Computed values

crystal	space group	functional	remark	result	lab value
ScTiCu2	Fm-3m	r2SCAN	-	maximum local magnetic moment 1.00 μ_B; μ0M 0.00 T; Fermi-level spin polarization magnitude 0.0 %; min(E_non-FM) − EFM -10.6 meV per magnetic atom	-
Na₄CrO₂F₃	C2/m, #12	r2SCAN+rVV10	-	maximum local magnetic moment 2.39 μ_B; μ0M 0.00 T; min(E_non-FM) − EFM -15.4 meV per magnetic atom	-
MnIn3P4	I-42m	r2SCAN	-	maximum local magnetic moment 3.74 μ_B; μ0M 0.24 T; Fermi-level spin polarization magnitude 100 %; min(E_non-FM) − EFM 53 meV per magnetic atom	-
CrPt	P6₃/mmc, #194	r2SCAN	-	maximum local magnetic moment 3.19 μ_B; μ0M 0.00 T; Fermi-level spin polarization magnitude 0.0 %; min(E_non-FM) − EFM -497 meV per magnetic atom	CrPt (P4/mmm): ordered moment 2.2 μB (for Cr, neutron diffraction)
MnVO₃	Cc, #9	r2SCAN+rVV10	-	maximum local magnetic moment 3.33 μ_B; μ0M 0.00 T; min(E_non-FM) − EFM -10 meV per magnetic atom	-
U₂BiH₂	I4/mmm, #139	PBE	-	maximum local magnetic moment 2.11 μ_B; μ0M 0.89 T; Fermi-level spin polarization magnitude 76 %; min(E_non-FM) − EFM 103 meV per magnetic atom	-
NaCr₄VS₈	Cm, #8	r2SCAN	-	maximum local magnetic moment 2.72 μ_B; μ0M 0.00 T	-
TiVO₃	R3̄, #148	r2SCAN+U	-	maximum local magnetic moment 2.05 μ_B; μ0M 0.00 T; min(E_non-FM) − EFM -211 meV per magnetic atom	-
V₄Co₂Ni₃Si₃	Amm2, #38	r2SCAN	-	maximum local magnetic moment 1.40 μ_B; μ0M 0.11 T; Fermi-level spin polarization magnitude 25 %; min(E_non-FM) − EFM -31 meV per magnetic atom	-
CsFe(CO₃)₂	R3̄, #148	HSE06	-	maximum local magnetic moment 4.10 μ_B; μ0M 0.00 T; min(E_non-FM) − EFM -17 meV per magnetic atom	-
Li2FeVO4	Pm	r2SCAN	-	maximum local magnetic moment 3.52 μ_B; μ0M 0.00 T; min(E_non-FM) − EFM -186.8 meV per magnetic atom	-
NaMnCl4	R-3	r2SCAN+U	-	maximum local magnetic moment 3.77 μ_B; μ0M 0.31 T; min(E_non-FM) − EFM 18.3 meV per magnetic atom	-
Na₅Fe₆Ge₂As₄	Cm, #8	r2SCAN	-	maximum local magnetic moment 2.95 μ_B; μ0M 0.00 T; Fermi-level spin polarization magnitude 0.0 %; min(E_non-FM) − EFM -187 meV per magnetic atom	-
Na₂RuO₄	Fd3̄m, #227	r2SCAN	-	maximum local magnetic moment 0.78 μ_B; μ0M 0.00 T; min(E_non-FM) − EFM -34 meV per magnetic atom	-
AuUTe	P4/nmm, #129	PBE	-	maximum local magnetic moment 2.46 μ_B; μ0M 0.42 T; Fermi-level spin polarization magnitude 92 %; min(E_non-FM) − EFM 31 meV per magnetic atom	-
Mn₂AlIrO₆	R3, #146	r2SCAN+U	-	maximum local magnetic moment 3.93 μ_B; μ0M 0.90 T; Fermi-level spin polarization magnitude 100 %; min(E_non-FM) − EFM 50 meV per magnetic atom	-
Nb₆AlSn	Pm3̄, #200	r2SCAN	-	maximum local magnetic moment 0.11 μ_B; μ0M 0.11 T; Fermi-level spin polarization magnitude 6 %; min(E_non-FM) − EFM 1 meV per magnetic atom	-
Zr₄Fe₄Si₇	I4/mmm, #139	r2SCAN	-	maximum local magnetic moment 1.65 μ_B; Fermi-level spin polarization magnitude 0.0 %	-
Fe₃ThN₄	I4̄2m, #121	r2SCAN	the magnetic order is undecided	maximum local magnetic moment 3.31 μ_B; μ0M 0.08 T; Fermi-level spin polarization magnitude 49 %	-
Li₃Ni₄Al₃O₁₀	Pm, #6	r2SCAN+U	-	maximum local magnetic moment 1.66 μ_B; μ0M 0.00 T; min(E_non-FM) − EFM -113 meV per magnetic atom	-
YbNiC₂	Amm2, #38	r2SCAN	-	maximum local magnetic moment 0.33 μ_B; μ0M 0.09 T; Fermi-level spin polarization magnitude 83 %; min(E_non-FM) − EFM 1 meV per magnetic atom	-
MnB₂O₄	C2/c, #15	r2SCAN+U	-	maximum local magnetic moment 4.25 μ_B; μ0M 0.00 T; min(E_non-FM) − EFM -25 meV per magnetic atom	-
GdAg2	I4/mmm	r2SCAN	-	maximum local magnetic moment 7.15 μ_B; μ0M 0.00 T; Fermi-level spin polarization magnitude 0.0 %; min(E_non-FM) − EFM -14 meV per magnetic atom	-
CeTaO₄	Cmc2₁, #36	PBE	-	maximum local magnetic moment 0.91 μ_B; μ0M 0.14 T; Fermi-level spin polarization magnitude 95 %; min(E_non-FM) − EFM 1 meV per magnetic atom	-
C14 HfFe₂	-	r2SCAN	-	maximum local magnetic moment 2.56 μ_B; μ0M 0.98 T; Fermi-level spin polarization magnitude 15 %; min(E_non-FM) − EFM 94 meV per magnetic atom	HfFe2 (Fd-3m): saturation moment per atom 1.12 μB (4.2 K, saturation magnetization)
KNaCoN	Pmmm, #47	r2SCAN	-	maximum local magnetic moment 1.38 μ_B; μ0M 0.00 T; min(E_non-FM) − EFM -309 meV per magnetic atom	-
CrWF₆	R3̄, #148	r2SCAN+U	-	maximum local magnetic moment 2.36 μ_B; μ0M 0.00 T; min(E_non-FM) − EFM -4 meV per magnetic atom	-
KTcO₂F	P4/mmm, #123	r2SCAN+rVV10	-	maximum local magnetic moment 1.30 μ_B; μ0M 0.00 T; Fermi-level spin polarization magnitude 0.0 %; min(E_non-FM) − EFM -218 meV per magnetic atom	-
Fe2Al3S7	P1	r2SCAN+rVV10	-	maximum local magnetic moment 3.52 μ_B; μ0M 0.05 T; min(E_non-FM) − EFM -83 meV per magnetic atom	-
SrLaVTcO6	P21	r2SCAN	-	maximum local magnetic moment 1.46 μ_B; μ0M 0.10 T; min(E_non-FM) − EFM -208.9 meV per magnetic atom	-
CdI2-type MnI₂	-	r2SCAN+rVV10	-	maximum local magnetic moment 4.54 μ_B; μ0M 0.00 T; min(E_non-FM) − EFM -4 meV per magnetic atom	ordered moment 4.6 μB (CdI2 type, for Mn, helimagnetic phase)
ScHfFe₄	F4̄3m, #216	r2SCAN	-	maximum local magnetic moment 2.48 μ_B; μ0M 0.94 T; Fermi-level spin polarization magnitude 1 %; min(E_non-FM) − EFM 119 meV per magnetic atom	-